First-principles data

Mn2Sb (P4/nmm)
functional: DFT (PBEsol)
remark: not the ground state
average volume per atom: 15.5 Å3/atom
experimental value: volume = 18.17 Å³/atom (diffraction)

Ge₂Si₅C (Pmm2, no. 25)
functional: DFT (PBEsol)
average volume per atom: 18.0 Å3/atom

Si₇C (P-43m, no. 215), (111) plane strained biaxially by +1.6%
functional: PET-OMat-S (machine-learned potential)
average volume per atom: 17.9 Å3/atom

wurtzite gallium nitride, (0001) plane strained biaxially by -0.75%
functional: PET-OMat-S (machine-learned potential)
average volume per atom: 11.6 Å3/atom
experimental value: unstrained GaN (P63mc): volume = 11.52 Å³/atom (diffraction)

Ge2STe (Cm), -1% biaxial strain in the (001) plane
functional: r2SCAN meta-GGA
average volume per atom: 24.5 Å3/atom

CaRb₂H₂Cl₂ (P4/mmm, no. 123)
functional: PBE+D3(BJ)
average volume per atom: 27.5 Å3/atom

ordered PtSe₀.₅Te₁.₅ (P-1, no. 2)
functional: rev-vdW-DF2
average volume per atom: 24.8 Å3/atom

NbZrN₂ (R-3m, no. 166)
functional: PET-MAD-S 1.6 (machine-learned potential)
average volume per atom: 11.5 Å3/atom